Computed values

Task: estimate the GGA-PBEsol result for ReWO₆ in P4/mmm (+1% uniaxial strain along [001]).
Answer: lattice parameter a 5.353 Å, unit cell dimension c 3.823 Å, calculated density 7.064 g/cm3, mean nearest-neighbour (NN) spacing 1.890 Å, d_min(O–first shell) 1.877 Å and distance from O to its farthest first-shell neighbor 1.911 Å

Q: What does GGA-PBE give for CrFeCN in P3m1 (-0.8% biaxial strain in the (0001) plane)?
A: The lattice parameter a is 3.287 Å, the calculated density is 5.807 g/cm3, the mean nearest-neighbour (NN) spacing is 1.899 Å and the d_min(N–first shell) is 1.899 Å.

Q: What does GGA-PBEsol give for 4H-silicon carbide?
A: The lattice parameter a is 3.080 Å, the unit cell dimension c is 10.08 Å, the calculated density is 3.216 g/cm3, the mean nearest-neighbour (NN) spacing is 1.886 Å, the d_min(C–first shell) is 1.884 Å and the distance from C to its farthest first-shell neighbor is 1.896 Å.
When SiC (P63mc) is measured, a = 3.081, c = 10.085 Å (4H) and the density is 3.22 g/cm³ (4H, 298 K, from lattice parameters).

Q: What does GGA-PBE give for SnGeC₁₄ in P4̄m2 (at 16 GPa)?
A: The lattice parameter a is 5.484 Å, the unit cell dimension c is 3.883 Å, the calculated density is 5.111 g/cm3, the mean nearest-neighbour (NN) spacing is 1.646 Å, the d_min(Sn–first shell) is 1.922 Å and the distance from Sn to its farthest first-shell neighbor is 1.922 Å.

Task: estimate the GGA-PBEsol result for CuNa₃O₃ in P4₂/mnm.
Answer: lattice parameter a 9.164 Å, unit cell dimension c 4.436 Å, calculated density 3.219 g/cm3 and mean nearest-neighbour (NN) spacing 2.013 Å

Task: estimate the GGA-PBEsol result for PdAu in R-3m.
Answer: lattice parameter a 2.817 Å, unit cell dimension c 13.73 Å, calculated density 16.02 g/cm3, mean nearest-neighbour (NN) spacing 2.807 Å, d_min(Pd–first shell) 2.807 Å and distance from Pd to its farthest first-shell neighbor 2.817 Å

Q: What does GGA-PBE give for GaInZn₄O₇ in P6₃/mmc (+1.2% biaxial strain in the (0001) plane)?
A: The lattice parameter a is 3.370 Å, the unit cell dimension c is 33.03 Å, the calculated density is 5.705 g/cm3, the mean nearest-neighbour (NN) spacing is 2.003 Å, the d_min(Zn–first shell) is 1.987 Å and the distance from Zn to its farthest first-shell neighbor is 2.038 Å.
Measurements on unstrained GaInZn4O7 (P63/mmc) find a = 3.285, c = 32.906 Å (single crystal, single-crystal XRD).

Q: What does GGA-PBEsol give for Zr₂HfLi in Pmm2?
A: The lattice parameter a is 3.016 Å, the b-axis lattice constant is 5.033 Å, the unit cell dimension c is 5.503 Å, the calculated density is 7.312 g/cm3, the mean nearest-neighbour (NN) spacing is 3.016 Å and the d_min(Hf–first shell) is 3.016 Å.

Task: estimate the GGA-PBEsol result for SiO2 in Fddd.
Answer: lattice parameter a 4.734 Å, b-axis lattice constant 9.486 Å, unit cell dimension c 14.79 Å, calculated density 2.404 g/cm3, mean nearest-neighbour (NN) spacing 1.616 Å and shortest interatomic distance involving Si 1.611 Å
Measurements on SiO2 (hexagonal) find a density of 2650 kg/m³ (298 K).

Q: What does GGA-PBE give for TiSiO4 in Cmmm (-2% biaxial strain in the (001) plane)?
A: The lattice parameter a is 6.170 Å, the b-axis lattice constant is 6.233 Å, the unit cell dimension c is 2.840 Å, the calculated density is 4.255 g/cm3, the mean nearest-neighbour (NN) spacing is 1.821 Å and the d_min(O–first shell) is 1.783 Å.

Q: What does rev-vdW-DF2 give for AlBNP in P3m1?
A: The lattice parameter a is 2.585 Å, the unit cell dimension c is 9.109 Å, the calculated density is 2.607 g/cm3 and the mean nearest-neighbour (NN) spacing is 2.039 Å.

Task: estimate the GGA-PBEsol result for W3MoSi8 in P2/m (+2.4% uniaxial strain along [001]).
Answer: lattice parameter a 4.500 Å, b-axis lattice constant 4.515 Å, unit cell dimension c 8.024 Å, calculated density 8.884 g/cm3, mean nearest-neighbour (NN) spacing 2.592 Å and d_min(W–first shell) 2.602 Å

Task: estimate the GGA-PBEsol result for Ga₂S₂Te in I4₁md (at 4 GPa).
Answer: lattice parameter a 6.815 Å, unit cell dimension c 9.759 Å, calculated density 4.853 g/cm3, mean nearest-neighbour (NN) spacing 2.332 Å, d_min(S–first shell) 2.278 Å and distance from S to its farthest first-shell neighbor 2.327 Å

Task: estimate the GGA-PBEsol result for FeB2 in P6/mmm (-1.2% uniaxial strain along [0001]).
Answer: lattice parameter a 3.044 Å, unit cell dimension c 2.625 Å, calculated density 6.109 g/cm3, mean nearest-neighbour (NN) spacing 1.903 Å, d_min(B–first shell) 1.757 Å and distance from B to its farthest first-shell neighbor 1.757 Å
As measured, unstrained FeB2 (P6/mmm) has a = 3.045, c = 3.035 Å (diffraction).

Q: What does GGA-PBEsol give for Cr₂Ti₃N₅ in C2/m (+0.8% biaxial strain in the (010) plane)?
A: The lattice parameter a is 9.314 Å, the b-axis lattice constant is 4.153 Å, the unit cell dimension c is 6.586 Å, the calculated density is 5.820 g/cm3, the mean nearest-neighbour (NN) spacing is 2.061 Å and the d_min(Ti–first shell) is 2.052 Å.

Task: estimate the GGA-PBE result for MnCdSe₂ in R3̄m (-1.5% uniaxial strain along [0001]).
Answer: lattice parameter a 3.960 Å, unit cell dimension c 19.18 Å, calculated density 6.220 g/cm3, mean nearest-neighbour (NN) spacing 2.757 Å, d_min(Se–first shell) 2.723 Å and distance from Se to its farthest first-shell neighbor 2.860 Å

Q: What does r²SCAN give for W₃Nb₂TaC₅ in Cm (-1% biaxial strain in the (010) plane)?
A: The lattice parameter a is 5.365 Å, the b-axis lattice constant is 9.470 Å, the unit cell dimension c is 5.314 Å, the calculated density is 12.83 g/cm3, the mean nearest-neighbour (NN) spacing is 2.120 Å and the d_min(C–first shell) is 2.057 Å.

Q: What does PBE+D3(BJ) give for a sheet of Pt2Se3Te?
A: The lattice parameter a is 3.816 Å, the mean nearest-neighbour (NN) spacing is 2.563 Å and the z_max − z_min of the atomic positions is 7.673 Å.

Q: What does GGA-PBEsol give for CoRh in P3m1 (-2.4% biaxial strain in the (0001) plane)?
A: The lattice parameter a is 2.541 Å, the unit cell dimension c is 8.398 Å, the calculated density is 11.45 g/cm3, the mean nearest-neighbour (NN) spacing is 2.475 Å, the d_min(Co–first shell) is 2.410 Å and the distance from Co to its farthest first-shell neighbor is 2.576 Å.

Task: estimate the GGA-PBE result for Nb₂AsP in Pc.
Answer: lattice parameter a 4.821 Å, b-axis lattice constant 4.820 Å, unit cell dimension c 6.272 Å, calculated density 7.199 g/cm3, mean nearest-neighbour (NN) spacing 2.567 Å and lattice angle β of the conventional cell 112.6 deg

Task: estimate the GGA-PBE result for MoTiN₂ in P3m1 (-3% biaxial strain in the (0001) plane).
Answer: lattice parameter a 2.790 Å, unit cell dimension c 11.28 Å, calculated density 7.503 g/cm3, mean nearest-neighbour (NN) spacing 2.120 Å, d_min(Ti–first shell) 2.100 Å and distance from Ti to its farthest first-shell neighbor 2.161 Å

Q: What does GGA-PBEsol give for SnGeSi₂O₈ in Pmmm?
A: The lattice parameter a is 2.868 Å, the b-axis lattice constant is 6.192 Å, the unit cell dimension c is 6.298 Å, the calculated density is 5.576 g/cm3 and the mean nearest-neighbour (NN) spacing is 1.826 Å.

Task: estimate the PBE+U result for VCo₂O₃F₃ in Pmn2₁.
Answer: lattice parameter a 9.135 Å, b-axis lattice constant 4.711 Å and unit cell dimension c 4.736 Å

Task: estimate the GGA-PBEsol result for InAl3P2As2 in Pmm2.
Answer: lattice parameter a 4.006 Å, b-axis lattice constant 4.019 Å, unit cell dimension c 11.34 Å, calculated density 3.707 g/cm3, mean nearest-neighbour (NN) spacing 2.425 Å and d_min(Al–first shell) 2.386 Å

Task: estimate the r²SCAN result for NbTaK₂Se₆ in Fm3̄m (at 4 GPa).
Answer: lattice parameter a 10.01 Å, calculated density 5.469 g/cm3 and mean nearest-neighbour (NN) spacing 2.706 Å

Task: estimate the GGA-PBEsol result for CuTi in P6̄m2 (at 7.5 GPa).
Answer: lattice parameter a 2.594 Å, unit cell dimension c 4.471 Å, calculated density 7.103 g/cm3 and mean nearest-neighbour (NN) spacing 2.594 Å
In experiments on CuTi (amorphous) at ambient pressure, the density is 6.25 g/cm³.

Q: What does GGA-PBE give for In4NPAs2 in Pm (+2.4% uniaxial strain along [010])?
A: The lattice parameter a is 6.725 Å, the b-axis lattice constant is 4.215 Å, the unit cell dimension c is 7.108 Å, the calculated density is 5.391 g/cm3, the mean nearest-neighbour (NN) spacing is 2.423 Å and the d_min(In–first shell) is 2.206 Å.

Task: estimate the GGA-PBE result for Cs2MnAs2 in Cmcm.
Answer: lattice parameter a 7.352 Å, b-axis lattice constant 16.41 Å and unit cell dimension c 5.843 Å

Task: estimate the r²SCAN result for ZnCdMgO₃ in P2₁ (+3% biaxial strain in the (001) plane).
Answer: lattice parameter a 3.465 Å, b-axis lattice constant 4.859 Å, unit cell dimension c 9.432 Å, calculated density 5.320 g/cm3, mean nearest-neighbour (NN) spacing 2.024 Å and d_min(Mg–first shell) 1.985 Å

Q: What does GGA-PBE give for In₃Sb₂As in I4̄m2?
A: The lattice parameter a is 4.588 Å, the unit cell dimension c is 19.46 Å, the calculated density is 5.374 g/cm3 and the mean nearest-neighbour (NN) spacing is 2.790 Å.

Task: estimate the GGA-PBEsol result for NiPtCoFe in Pmmm.
Answer: lattice parameter a 3.589 Å, b-axis lattice constant 3.617 Å, unit cell dimension c 3.696 Å, calculated density 12.76 g/cm3, mean nearest-neighbour (NN) spacing 2.548 Å and d_min(Pt–first shell) 2.548 Å

Q: What does GGA-PBEsol give for Ti₁₀Ge₅Si in Amm2?
A: The lattice parameter a is 5.137 Å, the b-axis lattice constant is 12.95 Å, the unit cell dimension c is 7.489 Å, the calculated density is 5.801 g/cm3, the mean nearest-neighbour (NN) spacing is 2.557 Å and the d_min(Ti–first shell) is 2.539 Å.